Simulation summary

[LDA] Ti2BC (C2/m): V/N = 10.3 Å³ per atom
[r2SCANh] TcB3O8 (P212121): V/N = 13.5 Å³ per atom
[PBEsol] cubic double perovskite Ba2CaOsO6: V/N = 14.3 Å³ per atom; vs experimental value: volume 14.60 Å³/atom (diffraction)
[HSE06+D3] T2-MgAl2C2: V/N = 10.9 Å³ per atom; vs experimental value: volume 11.49 Å³/atom (298 K, diffraction)
[r2SCAN+rVV10] Ba2PdZn (R3m): V/N = 37.1 Å³ per atom
[HSEsol] TlIn16Se7S16 (Pmm2), no spin: V/N = 30.0 Å³ per atom
[r2SCAN] Sr3NiCu3 (C2/m): V/N = 25.1 Å³ per atom
[r2SCAN+rVV10] RbCl·H2O (Pmm2): V/N = 20.0 Å³ per atom
[r2SCAN] Zr4Ta9C11 (P-1): V/N = 12.6 Å³ per atom
[r2SCAN] Re10OsC3N2 (P3m1): V/N = 11.6 Å³ per atom
[PBEsol] CaTbFe2Si4 (Pm): V/N = 16.1 Å³ per atom
[r2SCAN] SmTiGe (P4/nmm): V/N = 22.0 Å³ per atom; vs experimental value: volume 21.45 Å³/atom (diffraction)
[r2SCAN] Rh (P-31m): V/N = 14.8 Å³ per atom; vs experimental value: Rh (Fm-3m): volume 13.75 Å³/atom (diffraction)
[r2SCAN] Co2FeAl (P4/mmm): V/N = 11.4 Å³ per atom
[r2SCAN] Nb10O23 (C2/m): V/N = 13.8 Å³ per atom
[r2SCAN] Y5Mo2O12 (C2/m): V/N = 13.2 Å³ per atom; vs experimental value: volume 13.10 Å³/atom (diffraction)
[r2SCAN] Tl2TaF7 (P21/c): V/N = 17.6 Å³ per atom
[r2SCAN] Lu2Hf3Si4 (Pnma): V/N = 18.9 Å³ per atom
[r2SCAN+rVV10] Ac5Sc2Nb3Te5 (I4/mmm): V/N = 31.3 Å³ per atom
[r2SCAN] CuBe2AlS4 (Pmn21): V/N = 16.4 Å³ per atom
[HSEsol] Cs20IrAs3S16F8 (Amm2): V/N = 35.2 Å³ per atom
[r2SCAN] ZnTi5Nb6O26 (P2/m): V/N = 13.0 Å³ per atom
[r2SCAN+D4] Ta4Bi2P3 (P63/mmc): V/N = 19.6 Å³ per atom
[r2SCAN+rVV10] In2O3 (Pbca): V/N = 12.4 Å³ per atom; vs experimental value: In2O3 (R-3c): volume 12.61 Å³/atom (diffraction)
[r2SCAN+rVV10] CaPbN2 (R-3m): V/N = 14.2 Å³ per atom
[r2SCAN] Ag2O3 (Fdd2): V/N = 12.5 Å³ per atom; vs experimental value: volume 12.36 Å³/atom (diffraction)
[r2SCAN] La2Y2O5Se (P-3m1): V/N = 16.9 Å³ per atom
[r2SCAN] BaOs2B2 (I4/mmm): V/N = 18.4 Å³ per atom
[r2SCAN+rVV10] K2Pt3Ge4 (I4/mmm): V/N = 21.9 Å³ per atom
[r2SCAN+rVV10] CO2 (Cmce): V/N = 13.5 Å³ per atom; vs experimental value: CO2 (Pa-3): volume 14.82 Å³/atom (150 K, diffraction)
[r2SCAN] Sc2Co6B (I4/mmm): V/N = 11.8 Å³ per atom
[r2SCAN] Li4Zn3S5 (P-4m2): V/N = 17.3 Å³ per atom